{"formula": "SiSb", "sg": "P4/nmm", "xc": "GGA-PBEsol", "ΔE_f [eV/atom]": 0.31}
{"formula": "trigonal SnI₂", "sg": "#164", "xc": "r²SCAN+rVV10", "ΔE_f [eV/atom]": -0.52, "lab value": "SnI2 (C2/m): formation enthalpy = -143.5 kJ/mol (298 K)"}
{"formula": "hexagonal YIr₂", "sg": "#194", "xc": "r²SCAN", "ΔE_f [eV/atom]": -0.87, "lab value": "YIr2 (Fd-3m): formation enthalpy = -178 kJ/mol (give or take 0.029, by direct-synthesis calorimetry)"}
{"formula": "monoclinic Mg₂SbN₃", "sg": "#15", "xc": "r²SCAN", "ΔE_f [eV/atom]": -0.50}
{"formula": "orthorhombic ScInS₂Cl₂", "sg": "#59", "xc": "r²SCAN", "ΔE_f [eV/atom]": -1.67}
{"formula": "orthorhombic Sn₂PN₃", "sg": "#36", "xc": "r²SCAN", "ΔE_f [eV/atom]": -0.03}
{"formula": "Li2PdAu", "sg": "Fm-3m", "xc": "r²SCAN", "ΔE_f [eV/atom]": -0.49}
{"formula": "KAuF6", "sg": "R-3", "xc": "r²SCAN+rVV10", "ΔE_f [eV/atom]": -1.73}
{"formula": "rhombohedral LiMgF₃", "sg": "#148", "xc": "GGA-PBEsol", "ΔE_f [eV/atom]": -3.28}
{"formula": "Nb13Pt3", "sg": "Fm-3", "xc": "r²SCAN", "ΔE_f [eV/atom]": -0.37}
{"formula": "tetragonal YGaO", "sg": "#129", "xc": "r²SCAN+rVV10", "ΔE_f [eV/atom]": -2.31}
{"formula": "tetragonal AcBiO₂Te", "sg": "#107", "xc": "r²SCAN+rVV10", "ΔE_f [eV/atom]": -2.14}
{"formula": "trigonal Cu₂Zr₂Te₅", "sg": "#164", "xc": "r²SCAN", "ΔE_f [eV/atom]": -0.72}
{"formula": "hexagonal CsBC₇", "sg": "#187", "xc": "r²SCAN", "ΔE_f [eV/atom]": -0.14}
{"formula": "Ca2Mn4As3P", "sg": "P-3m1", "xc": "r²SCAN+rVV10", "ΔE_f [eV/atom]": -0.93}
{"formula": "rhombohedral ScNbN₂", "sg": "#166", "xc": "r²SCAN", "ΔE_f [eV/atom]": -1.74}
{"formula": "orthorhombic LuCo₃O₆", "sg": "#19", "xc": "r²SCAN", "ΔE_f [eV/atom]": -1.96}
{"formula": "zinc blende CdSe", "xc": "r²SCAN+rVV10", "ΔE_f [eV/atom]": -0.73, "lab value": "CdSe (P63mc): formation enthalpy = -32.6 kcal/mol (300 K)"}
{"formula": "rhombohedral KNa(IO₃)₂", "sg": "#146", "xc": "r²SCAN", "ΔE_f [eV/atom]": -0.96}
{"formula": "orthorhombic Ba₄AlSi₃", "sg": "#38", "xc": "r²SCAN", "ΔE_f [eV/atom]": -0.46}
{"formula": "orthorhombic Sr₄Pb₄TeBr₁₄", "sg": "#44", "xc": "HSE06+D3", "ΔE_f [eV/atom]": -1.66}
{"formula": "rhombohedral Zr₂V₃Os", "sg": "#166", "xc": "r²SCAN", "ΔE_f [eV/atom]": -0.34}
{"formula": "orthorhombic LaYSi₂", "sg": "#63", "xc": "r²SCAN", "ΔE_f [eV/atom]": -0.84}
{"formula": "triclinic LiBrO₃·H₂O", "sg": "#1", "xc": "rev-vdW-DF2", "ΔE_f [eV/atom]": -0.80}
{"formula": "orthorhombic ZrIBr", "sg": "#31", "xc": "rev-vdW-DF2", "ΔE_f [eV/atom]": -1.12}
{"formula": "monoclinic TlNbV₂O₈", "sg": "#7", "xc": "r²SCAN", "ΔE_f [eV/atom]": -2.42}
{"formula": "trigonal ThSn₂O₆", "sg": "#162", "xc": "r²SCAN", "ΔE_f [eV/atom]": -2.57}
{"formula": "ZrNi2Al5", "sg": "I4/mmm", "xc": "r²SCAN", "ΔE_f [eV/atom]": -0.62}
{"formula": "TlPN2", "sg": "I-42d", "xc": "r²SCAN+rVV10", "ΔE_f [eV/atom]": -0.24}
{"formula": "SbSCl", "sg": "Pnma", "xc": "HSE06+D3", "ΔE_f [eV/atom]": -0.62}
{"formula": "hexagonal RbInGe", "sg": "#194", "xc": "r²SCAN+rVV10", "ΔE_f [eV/atom]": -0.22}
{"formula": "cubic GaN", "xc": "HSE", "ΔE_f [eV/atom]": -0.55, "lab value": "GaN (P63mc): formation enthalpy = -37.7 kcal/mol (standard heat of formation extracted from N2 equilibrium pressure curve, equilibrium N2 pressure)"}